DFT results

- PtLiSi [F-43m]: r2SCAN volume 15.5 Å3/atom
- orthorhombic MgSn₂O₅ [Cmcm], at 5 GPa: rigid-ion Morse (force field) volume 12.6 Å3/atom
- monoclinic YMn₂O₄ [C2/c]: PBE (remark: not the ground state) volume 13.2 Å3/atom
- cubic ZnIn2S4 [Fd-3m]: r2SCAN volume 21.5 Å3/atom; vs lab value: volume 21.21 Å³/atom (diffraction)
- Pr4Mn2As5 [P-3m1]: PBE volume 25.0 Å3/atom
- cubic KBiHfTiO₆ [F-43m]: PBEsol volume 12.6 Å3/atom
- AlBP2 [P3m1], +2% biaxial strain in the (0001) plane: PBEsol volume 16.3 Å3/atom
- cubic RuRh [Pm-3m]: MACE-MPA-0 (machine-learned potential) volume 14.6 Å3/atom
- tetragonal aluminium niobate [P-4m2]: PBE volume 10.1 Å3/atom
- hexagonal TaCo₃ [P6₃/mmc], at 5 GPa: EAM (force field) volume 12.0 Å3/atom; vs lab value: TaCo3 (Pm-3m) at ambient pressure: volume 12.36 Å³/atom (diffraction)
- orthorhombic NbVCN [Pmm2], at 4 GPa: PET-MAD-S 1.6 (machine-learned potential) volume 9.9 Å3/atom
- orthorhombic SnTeO₄ [Cmmm], at 10 GPa: SevenNet-0 (machine-learned potential) volume 12.9 Å3/atom
- 1T-HfS2 [P-3m1], -1.5% biaxial strain in the (0001) plane: LDA volume 20.1 Å3/atom
- MgO [Fm-3m], +0.8% biaxial strain in the (111) plane: PBEsol volume 9.5 Å3/atom; vs lab value: unstrained MgO (Fm-3m): volume 9.33 Å³/atom (diffraction)
- cubic SiSn [Pm-3m]: PET-OMat-S (machine-learned potential) volume 21.5 Å3/atom
- orthorhombic Zn₂CdO₃ [Cmc2₁]: PET-OMat-S+D3(BJ) (machine-learned potential) volume 13.5 Å3/atom
- TiCoCu2 [Pmmm], -0.75% uniaxial strain along [100]: MACE-MPA-0 (machine-learned potential) volume 12.7 Å3/atom
- zinc-blende gallium(III) phosphide [F-43m]: PBEsol+D3(BJ) volume 20.1 Å3/atom; vs lab value: volume 20.24 Å³/atom (diffraction)
- MgZnSe2 [P-4m2], +1% biaxial strain in the (100) plane: PET-MAD-S 1.6 (machine-learned potential) volume 24.8 Å3/atom
- monoclinic Ga₅AlN₅P [Cm], -0.5% uniaxial strain along [010]: PBE volume 12.9 Å3/atom
- orthorhombic NdCoAl [Pnma]: PBE volume 19.2 Å3/atom
- NiAs-type barium monoxide [P6₃/mmc], -1% biaxial strain in the (0001) plane: PBE+SOC volume 20.6 Å3/atom
- orthorhombic hafnium titanate [Pnc2], +2.4% biaxial strain in the (001) plane: RPBE volume 12.1 Å3/atom
- hexagonal hafnium mononitride [P6₃/mmc]: PBE volume 11.8 Å3/atom; vs lab value: HfN (Fm-3m): volume 11.53 Å³/atom (diffraction)
- rhombohedral TiBiRu₂O₆ [R3], +3% biaxial strain in the (11-20) plane: PBEsol volume 11.7 Å3/atom
- rhombohedral CdZn₄S₅ [R3m], +1% uniaxial strain along [0001]: PET-OMat-S (machine-learned potential) volume 21.4 Å3/atom
- tetragonal Sn₂TiZrO₆ [P4/mmm]: SevenNet-l3i5 (machine-learned potential) volume 13.5 Å3/atom
- cubic FeCoPt₂ [Fm-3m]: revPBE (remark: not the ground state) volume 14.4 Å3/atom
- rhombohedral InAlO₃ [R3c], +1.5% biaxial strain in the (0001) plane: PBE volume 10.8 Å3/atom
- tetragonal ScSnSe₂I [I-4m2], +3% uniaxial strain along [001]: LDA volume 32.0 Å3/atom
- Ge [Ia-3]: GFN1-xTB (tight binding) volume 22.6 Å3/atom; vs lab value: Ge (Fd-3m): volume 22.63 Å³/atom (298 K, diffraction)
- monoclinic Pb₆S₃Se₂Te [P2/m], -3% uniaxial strain along [100]: PBEsol volume 27.6 Å3/atom